First-principles data

Crystal; Symmetry; Case; Method; Remark; Result; measured
monoclinic IrNi₅Pt₂Si₈; Pm; under biaxial strain of +2.4% in the (001) plane, other dimensions fixed; PBEsol; -; "average nearest-neighbor distance ⟨d_NN⟩ 2.329 Å; shortest bond length from Ni to its first coordination sphere 2.260 Å; longest Ni–neighbour distance in the first coordination sphere 2.845 Å"; -
trigonal MoN₄TaW₂; P3m1; -3.6% uniaxial strain parallel to [1-100]; PBEsol; -; average transverse strain 0.925 %; -
rhombohedral CdInO₄Y; R3m; -; PBEsol; -; average electron effective mass 0.20 m0; -
rhombohedral MgO₂Zn; R-3m; biaxially strained by +1% in the (0001) plane; PBEsol; -; strain perpendicular to the (0001) plane -0.621 %; -
rutile SnO2; P42/mnm; -; HSEsol; -; calculated smallest valence-to-conduction band gap at the same k-point 2.270 eV; band gap = 3.6 eV (rutile, direct, low temperature)
rhombohedral GaH₁₂In₃; R-3m; -; LDA; -; calculated VBM–CBM gap 0.00 eV; -
alpha-Ti; P6₃/mmc; biaxially strained by -1.6% in the (0001) plane; EAM (force field); -; average volume per atom 17.5 Å³/atom; unstrained Ti (P63/mmc): volume = 17.64 Å³/atom (diffraction)
SiO2; P6322; -; PBE; -; average volume per atom 16.3 Å³/atom; SiO2 (P3121): volume = 12.62 Å³/atom (diffraction)
AgGaOS; Pmm2; -1.2% biaxial strain in the (010) plane; r²SCAN+D3(BJ); -; mean density of states in a window of roughly ±0.2 eV centred on E_F 0.076 states/eV per atom; -
tetragonal HgMgS₂; P-4m2; -; GW (G0W0 from PBE); -; calculated smallest valence-to-conduction band gap at the same k-point 1.983 eV; -
tetragonal Ca₂CrO₆Ti; P4/mmm; -; PBE; doubtful: it includes the strain energy of another functional's geometry; ΔH_f -2.71 eV atom⁻¹; -
tetragonal CuO; P4₂/mnm; -; LDA; -; average volume per atom 11.2 Å³/atom; CuO (C2/c): volume = 10.13 Å³/atom (diffraction)
SnCSi2O8; C2; -1.5% biaxial strain in the (001) plane; PBE; -; "a-axis lattice constant 6.471 Å; b 6.430 Å; c 7.189 Å; mass density 3.496 g cm⁻³; average nearest-neighbor distance ⟨d_NN⟩ 1.566 Å; shortest bond length from Si to its first coordination sphere 1.634 Å"; -
orthorhombic BaO₃Ti; -; biaxially strained by -0.8% in the (001) plane; HSE06; -; calculated VBM–CBM gap 3.57 eV; unstrained BaO3Ti (P4mm): band gap = 3.3 eV
D03 Fe₃Ni; -; under an applied pressure of 3 GPa; PBEsol; -; total magnetic moment per atom 2.10 μ_B/atom; -
Hf2WTiO8; Cmm2; -; PBEsol; -; average volume per atom 11.6 Å³/atom; -
orthorhombic HfSi; Cmmm; at the lattice parameters of TiSi; optB88-vdW; -; average Fermi velocity 6.458 10⁵ m/s; -
cubic B₆Ca; Pm-3m; -0.75% uniaxial strain parallel to [001]; r²SCAN+D3(BJ); -; average volume per atom 9.9 Å³/atom; unstrained B6Ca (Pm-3m): volume = 10.17 Å³/atom (diffraction)
tetragonal AgHoS₂; I4₁/amd; -; r2SCAN; -; calculated VBM–CBM gap 0.00 eV; -
kyanite (Al₂O₅Si); P-1; +3% [001] uniaxial strain, lateral dimensions fixed; rigid-ion Morse (force field); -; "energy difference ΔE with respect to the unstrained lattice 8.590 meV/atom; σ (uniaxial, tension positive) 9.630 GPa"; -
tetragonal CdInSeTe; P4/mmm; +4.5% uniaxial strain parallel to [110]; PBE+D4; -; calculated VBM–CBM gap 0.00 eV; -
tetragonal Co₃Fe₃Pt₂; P-4m2; biaxially strained by -0.5% in the (001) plane; EAM (force field); -; average volume per atom 11.9 Å³/atom; -
CoFe2Pt; P4/mmm; on the lattice of RuFe2Pt; PBEsol; -; "average nearest-neighbor distance ⟨d_NN⟩ 2.595 Å; average distance from the Co site to its 12 nearest neighbors 2.632 Å"; -
GeSb₂Se₂Te₂; -; nanosheet; r2SCAN; doubtful; electron affinity (EA) 5.46 eV; -